Calculated properties

Nb3Al2Mo4 [P-3m1], -1.5% uniaxial strain along [1-100] / PET-MAD-S 1.6 (machine-learned potential) / volume per atom 16.2 Å3/atom
GaFeMoC [P-3m1, #164] / PET-OMat-S (machine-learned potential) / volume per atom 12.1 Å3/atom
Cu3AsS4 [I-42m], +1.2% biaxial strain in the (100) plane / PET-OMAD-S (machine-learned potential) / volume per atom 17.9 Å3/atom [observed: unstrained Cu3AsS4 (Pmn21): volume = 18.37 Å³/atom (diffraction)]
Li4OBr2 [I4/mmm, #139], (110) in-plane biaxial strain of +2% / PET-OMat-S (machine-learned potential) / volume per atom 15.8 Å3/atom
Al5Cu2Ni2Pt [P4mm, #99] / r²SCAN-L / volume per atom 12.8 Å3/atom
PbRhSc3Y3Si [P-6, #174], (0001) in-plane biaxial strain of -1.2% / DFT-PBEsol / volume per atom 22.9 Å3/atom
InPtLi2 [F-43m, #216] / vdW-DF-cx / volume per atom 16.1 Å3/atom
Ca2Co3P [R-3m] / PET-OMat-S (machine-learned potential) / volume per atom 14.9 Å3/atom
BeCuSe2 [I-42d, #122], +0.5% [110] uniaxial strain / DFT-PBEsol / volume per atom 18.3 Å3/atom
Al8Ir [I4/mmm, #139], (110) in-plane biaxial strain of -1.5% / HISS / volume per atom 14.9 Å3/atom
Sn3La6N2 [I4/mmm, #139] / DFT-PBEsol / volume per atom 28.7 Å3/atom
HgPtF6 [R-3, #148], -1.6% [0001] uniaxial strain / SevenNet-0 (machine-learned potential) / volume per atom 15.0 Å3/atom
AlInTe2 [I4/mcm, #140], relaxed from I4/mcm / PET-MAD-S 1.6 (machine-learned potential) / volume per atom 31.4 Å3/atom
LiEuTeF [P4/nmm, #129] / DFT-r2SCAN / volume per atom 21.7 Å3/atom
Al5Ni2Ta [I4/mmm, #139], under 6 GPa / DFT-PBEsol / volume per atom 13.2 Å3/atom
ReSn2S2Se4 [P3m1] / r²SCAN+rVV10 / volume per atom 23.5 Å3/atom